Computed values

[r2SCAN meta-GGA] CaIn2O4 (Cmcm): absolute value of eQV_zz/h at the indium nucleus = 197 MHz, position of the highest-frequency peak in the indium NQR spectrum = 32.6 MHz
[r2SCAN meta-GGA] O6PbRa2Te (Fm-3m): Pb 6s electron count per atom (filled states) = 1.8, occupied Pb 6s band center relative to the valence band maximum = -5.46 eV, Pb 6p electron count per atom (filled states) = 1.0, occupied Pb 6p band center relative to the valence band maximum = -4.68 eV, Te 5s electron count per atom (filled states) = 0.7, occupied Te 5s band center relative to the valence band maximum = -9.83 eV
[r2SCAN meta-GGA] Al6NbV (P4/mmm): imaginary part of the dielectric constant due to interband transitions at 3 eV = 24, imaginary part of the dielectric constant due to interband transitions at 5 eV = 18
[r2SCAN meta-GGA] CaIrZn (C2/m): 400–700 nm absorption cross section per volume of a sphere in water in the small-particle limit = 13 μm²/μm³, 700–1350 nm absorption cross section per volume of a sphere in water in the small-particle limit = 4.7 μm²/μm³
[r2SCAN+rVV10] Cs2LiAgSe2 (Ibam): Cs 5p electron count per atom (filled states) = 5.9, occupied Cs 5p band center relative to the valence band maximum = -8.89 eV, Ag 4d electron count per atom (filled states) = 9.9, occupied Ag 4d band center relative to the valence band maximum = -3.20 eV, Se 4p electron count per atom (filled states) = 5.3, occupied Se 4p band center relative to the valence band maximum = -1.53 eV
[r2SCAN+rVV10] Se2V (Fmm2): dE_g/dP = -43.9 meV/GPa, calculated volumetric deformation potential of the energy gap = 1.38 eV, calculated hydrostatic deformation potential of the lowest direct gap (dE/d ln V) = -0.58 eV, volume scaling exponent of the magnetic moment = 0.42, K = 31.5 GPa; vs measured: Se2V (1T trigonal, P-3m1): bulk modulus 46.5 GPa (300 K, high-pressure powder x-ray diffraction)
[r2SCAN meta-GGA] B2BaO6Zr (R-3c): stiffness matrix element C11 = 231 GPa, stiffness matrix element C12 = 77.7 GPa, stiffness matrix element C13 = 69.1 GPa, stiffness matrix element C33 = 89.9 GPa, stiffness matrix element C44 = 17.1 GPa, stiffness matrix element C14 = -6.9 GPa
[r2SCAN meta-GGA] HgAsP (P1): P 3p electron count per atom (filled states) = 3.5, occupied P 3p band center relative to the valence band maximum = -3.69 eV